Compound; Symmetry; System; Method; Remark; Result; measured
TlSr2BiO6(100) surface; C2/m; different surface termination; r2SCAN; may be polar; specific surface energy 1.12 J m-2; -
Gd6FeBi2; P-62m; -; r2SCAN; -; V/N 29.1 Å³ per atom; volume 28.26 Å³/atom (135 K, diffraction)
ScTiAs; I4/mmm; -; r2SCAN; -; "hyperbolic window width ΔE 0.00 eV; chroma C* 8; CIELAB lightness 73.6; a* (CIE 1976 L*a*b*) 1; b* component in CIE L*a*b* color space 8; minimum plasma frequency over polarization directions 1.91 eV"; -
Cs2ReCl6; Fm-3m; gap: HSE06, wavelength: 589, thickness: 500; an independent-particle absorption spectrum (r2SCAN+rVV10, shifted to HSE06's gap); -; "theoretical absorption onset relative to the band gap 0.29 eV; 589 nm refractive index 1.88; Δn at 589 nm 0.008"; -